Calculated properties

We ran r2SCAN on an In-for-Sn substitution (next to 4 Sn) in ordered Sn₀.₅Ge₀.₃Si₀.₂ (Cm) (1 out of 15) and found that its energy of substitution is 0.1 eV.
When a neutral vacant Cd site (next to 3 As, 3 Cd and 1 P) in MgCd₂PAs (P3m1) (30-atom supercell) is calculated with WC (remark: doubtful), the M_tot per cell is 0.017 μ_B.
When HfTiSi4 (F222) is calculated with PET-OMat-S (machine-learned potential), the volume is 15 Å3/atom.
We ran r2SCAN on IrPd₂NiSi₂(112̄0) (P3m1) (thickness t = 4.0 Å) and found that its near-Fermi-level density of states (DOS, window half-width ≈ 0.2 eV) is 0.664 states/eV per atom.
We ran PBE on PtNiGe₂ (Pmc2₁) and found that its near-Fermi-level density of states (DOS, window half-width ≈ 0.2 eV) is 0.302 states/eV per atom.
We ran MS2 on a Bi-for-As substitution (site 4 of 5) in ordered Ga₀.₆Al₀.₄As (Cm) (1 out of 15) (remark: doubtful: it includes the strain energy of another functional's geometry) and found that its energy of substitution is 1.4 eV.
We ran LDA on Pd6InPb (P4/mmm) and found that its volume is 16 Å3/atom.
We ran PBE on Mo substituting for W in ZrTa2WC4 (Cmmm) (1 in 4) and found that its near-Fermi-level density of states (DOS, window half-width ≈ 0.4 eV) is 0.317 states/eV per atom.
When ordered LiI₀.₈₇₅Br₀.₁₂₅ (I4/mmm) (distant pair) is calculated with AM05 (remark: doubtful: it includes the strain energy of another functional's geometry), the defect–defect interaction energy (negative if attractive) is 0.015 eV.
When CoAl(112̄0) (R3̄m) (thickness t = 5.4 Å) is calculated with PBE, the magnetic moment is 0.4 Bohr magnetons per atom.
We ran PBE on a neutral vacant Y site in Y₂O₂Se (P3̄m1) (30-atom simulation cell, with respect to the elemental phases) and found that its E_f is 10.0 eV.
In the lab, ZrN (Fm-3m) shows a work function of 3.9 eV. We ran PBE+rVV10L on rock-salt ZrN(001) (Fm3̄m) (thickness t = 6.8 Å) and found that its E_vac − E_F is 2.3 eV.
When a Hf-for-Ta substitution (site 2 of 2) in ordered Ta₀.₈Nb₀.₂C (R3̄m) (x_Hf = 25%) is calculated with PBE, the near-Fermi-level density of states (DOS, window half-width ≈ 0.4 eV) is 0.285 states/eV per atom.
When InGaScAlO₆ (R3) is calculated with PBEsol, the ΔE_f is -2.5 eV per atom.
When the (010) surface of La2S3 (Pnma) (8.2 Å film) is calculated with revPBE+D3, the electron affinity χ is 3.0 eV.
When a neutral vacant Mg site (next to 4 Ga and 4 K) in K₂Mg₃Ga₃ (R3m) (32-atom simulation cell, with respect to the elemental phases) is calculated with PET-OMAD-S (machine-learned potential), the E_f is -1.2 eV.
We ran HSEsol on the (010) surface of Cu2SnS3 (Cc) (5.8 Å film) and found that its calculated direct band gap is 1.148 eV.
We ran PET-OMat-S (machine-learned potential) on a B-for-Si substitution in epsilon-FeSi (1 out of 16) and found that its energy of substitution is 1.5 eV.
We ran PET-MAD-S 1.6 (machine-learned potential) on a Sb-for-Se substitution in MoReS₃Se (P3m1) ((0001)-oriented, in-plane biaxial strain of -3%, 1 of 4 sites doped) (remark: doubtful: it includes the strain energy of another functional's geometry) and found that its energy of substitution is 0.9 eV.
When the (11-20) surface of Ti2NO (R-3m) (9.0 Å film) is calculated with PBE (remark: doubtful: it includes the strain energy of another functional's geometry), the surface energy σ is 2.3 J m-2.
In the lab, Au (Fm-3m) shows a volume of 16.96 Å³/atom (diffraction). When Au (Fm-3m) is calculated with PBEsol, the volume is 17 Å3/atom.
We ran r2SCAN on SnSi₂(010) (Imm2) (H-passivated thin film, t = 6.1 Å) and found that its electron affinity χ is 3.7 eV.
When Li₂Si(112̄0) (R3̄m) (thickness t = 4.3 Å) is calculated with PBEsol, the near-Fermi-level density of states (DOS, window half-width ≈ 0.2 eV) is 0.275 states/eV per atom.
We ran r2SCAN on a Se-for-I substitution in Ca₂PI (R3̄m) (x_Se = 14.3%) and found that its unit-cell edge length a is 4.274 Å, its lattice constant c is 22.01 Å, its avg. dopant–NN distance (6 neighbors) is 3.138 Å and its relative change in volume per atom is -2.765 %.
We ran PBEsol on Zr₂Ti₂VN₅(010) (Imm2) (thickness t = 4.4 Å) and found that its average nearest-neighbor distance ⟨d_NN⟩ is 2.090 Å, its slab thickness between the outermost nuclei is 2.701 Å and its shortest interatomic contact is 2.047 Å.
We ran PBE on ordered Zr₀.₅Ti₀.₅O₂(100) (Pmn2₁) (thickness t = 7.8 Å) and found that its electron affinity χ is 3.5 eV.
We ran RPBE on an ultrathin sheet of VCl₃ and found that its magnetic moment is 0.5 Bohr magnetons per atom.
When NiAl₂O₄ spinel is calculated with PBEsol, the maximum atom-resolved spin moment is 1.487 μ_B.
We ran r2SCAN+rVV10 on Ti₃N₂(0001) (R3̄c) (thickness t = 9.5 Å) (remark: doubtful: it includes the strain energy of another functional's geometry) and found that its surface energy σ is 3.4 J m-2.
We ran PBE on a C-for-N substitution in InGaNAs (R3m) (x_C = 14.3%) and found that its near-Fermi-level density of states (DOS, window half-width ≈ 0.4 eV) is 0.254 states/eV per atom.
Experimentally, WSi2 (I4/mmm) has a formation enthalpy of -91.8 kJ/mol, or -0.317 eV/atom. We ran r2SCAN on beta-WSi₂ (remark: doubtful: it includes the strain energy of another functional's geometry) and found that its ΔE_f is -0.2 eV per atom.
When a neutral Ge-on-Si antisite (site 5 of 6) in Si2CGe (P3m1) (36-atom cell) is calculated with GFN1-xTB (tight binding), the near-Fermi-level density of states (DOS, window half-width ≈ 0.4 eV) is 0.146 states/eV per atom.